Simulation summary

We ran r2SCAN on Gd2VO4(AsO4) in I-4m2 and found that its V/N is 14 Å³/atom. We ran r2SCAN on Y2CoGe4 in Amm2 and found that its V/N is 19 Å³/atom. When Ta2VW6As in P4/nmm is calculated with r2SCAN, the V/N is 16 Å³/atom. We ran r²SCAN+U on TiV4O6 in P-31m and found that its V/N is 10 Å³/atom. We ran r2SCAN on NaBa2BiH2 in Pnma and found that its V/N is 30 Å³/atom. We ran r2SCAN on LiSbO3 in Pnna and found that its V/N is 11 Å³/atom. When it is measured, the volume is 10.78 Å³/atom (diffraction). We ran r²SCAN+rVV10 on Tl3GaF6 in R-3 and found that its V/N is 17 Å³/atom. When Rb2CrCl4 in I4/mmm is calculated with r2SCAN, the V/N is 29 Å³/atom. Measurements on it find a volume of 29.78 Å³/atom (diffraction). We ran r²SCAN+rVV10 on AgAu2SI in P4/nmm and found that its V/N is 23 Å³/atom. We ran r²SCANh on Ra2LaBiO6 in P-3m1 and found that its V/N is 21 Å³/atom. We ran r2SCAN on NaTcO4 in I-42m and found that its V/N is 15 Å³/atom. We ran r2SCAN on BaTbAgS3 in C2/m and found that its V/N is 25 Å³/atom.